Computed values

DFT-PBE run on zincblende zinc(II) sulfide, -1.5% biaxial strain in the (001) plane finished: volume = 20.0 Å³ per atom; vs expt.: unstrained ZnS (F-43m): volume = 20.51 Å³/atom (diffraction)
MACE-MPA-0 (machine-learned potential) run on HfZrSr2O6 (space group P4/mmm, #123) finished: volume = 14.5 Å³ per atom
DFT-PBE run on TiSiC2 (space group Cm, #8), +2.4% biaxial strain in the (001) plane finished: volume = 12.2 Å³ per atom
PET-OMat-S (machine-learned potential) run on Hf2Si3C3Sn2 (space group R3m) finished: volume = 16.5 Å³ per atom
DFT-PBE run on MnCs2S2 (space group Ibam, #72), -1% uniaxial strain along [001] finished: volume = 33.9 Å³ per atom; vs expt.: unstrained MnCs2S2 (Ibam): volume = 33.54 Å³/atom (diffraction)
DFT-r2SCAN run on TaNb3V2N6 (space group P3m1), -0.75% biaxial strain in the (0001) plane finished: volume = 10.0 Å³ per atom
DFT-PBE run on layered hexagonal scandium(III) nitride finished: volume = 13.6 Å³ per atom; vs expt.: ScN (Fm-3m): volume = 10.94 Å³/atom (diffraction)
PET-OMAD-S (machine-learned potential) run on hexagonal Ag2O (space group P-3m1) finished: volume = 13.7 Å³ per atom; vs expt.: Ag2O (Pn-3m): volume = 17.50 Å³/atom (diffraction)
rSCAN run on PtNi (space group Pm-3m, #221) finished: volume = 12.9 Å³ per atom
PET-OMat-S (machine-learned potential) run on WNbSi4 (space group F222, #22) finished: volume = 14.2 Å³ per atom
PET-OMat-S (machine-learned potential) run on TaZrSiGe (space group Pmm2, #25), +1% biaxial strain in the (010) plane finished: volume = 17.8 Å³ per atom
DFT-PBEsol run on B1 carborundum finished: volume = 8.3 Å³ per atom; vs expt.: SiC (R3m): volume = 10.33 Å³/atom (diffraction)
DFT-PBEsol run on niobia (space group P2/m, #10) finished: volume = 13.7 Å³ per atom; vs expt.: Nb2O5 (C2/c): volume = 11.91 Å³/atom (diffraction)
rev-vdW-DF2 run on Sn4SSe3 (space group Pm), -1% uniaxial strain along [001] finished: volume = 26.6 Å³ per atom
PBE+D3(BJ) run on ZnHgCd2S4 (space group P3m1, #156), +1.6% biaxial strain in the (0001) plane finished: volume = 24.6 Å³ per atom
PBE+D3(BJ) run on WCu2S2Se2 (space group Fmm2, #42) finished: volume = 21.6 Å³ per atom
DFT-PBE run on WTiN2 (space group P-6m2, #187), at 7.5 GPa finished: volume = 9.8 Å³ per atom
DFT-PBE run on Cd2SO (space group P4/mmm), +1% biaxial strain in the (110) plane finished: volume = 17.6 Å³ per atom
vdW-DF run on Ga2InScO6 (space group P-3m1, #164) finished: volume = 12.2 Å³ per atom
PET-MAD-S 1.6 (machine-learned potential) run on HgZnSSe (space group P3m1), -0.5% biaxial strain in the (11-20) plane finished: volume = 24.2 Å³ per atom
MACE-MPA-0 (machine-learned potential) run on AlGaCO (space group P3m1, #156), +2.4% uniaxial strain along [0001] (remark: doubtful: it relaxed to a cell whose proportions differ from the given one's by over 8%) finished: volume = 12.5 Å³ per atom
DFT-r2SCAN run on PbAl2SrO6 (space group P4/mmm, #123), at 3 GPa finished: volume = 10.5 Å³ per atom
GFN1-xTB (tight binding) run on PtZrSe4 (space group P-3m1, #164) (remark: doubtful: it relaxed to a cell whose proportions differ from the given one's by over 8%) finished: volume = 21.1 Å³ per atom
LAK run on Cd2SeTe (space group P3m1) finished: volume = 33.9 Å³ per atom
SevenNet-0 (machine-learned potential) run on MgSnZn2O4 (space group C2/m), at 8 GPa finished: volume = 11.1 Å³ per atom
DFT-r2SCAN run on MoAl2 (space group I4/mmm) finished: volume = 15.2 Å³ per atom
MACE-MPA-0 (machine-learned potential) run on TaNbN2 (space group C2/m), -3% biaxial strain in the (001) plane finished: volume = 10.4 Å³ per atom
DFT-PBEsol run on Sn2SiGeO8 (space group Imm2, #44) finished: volume = 10.4 Å³ per atom
DFT-PBEsol run on GeMoS3 (space group P21/m) finished: volume = 18.0 Å³ per atom
PET-OMat-S (machine-learned potential) run on yttrium hexaboride (space group Pm-3m, #221) finished: volume = 9.8 Å³ per atom
MACE-MPA-0+D3(BJ) (machine-learned potential) run on Al2CdSiO6 (space group P-3m1, #164) finished: volume = 10.8 Å³ per atom
DFT-r2SCAN run on antifluorite Be2Si, -1% biaxial strain in the (001) plane finished: volume = 12.2 Å³ per atom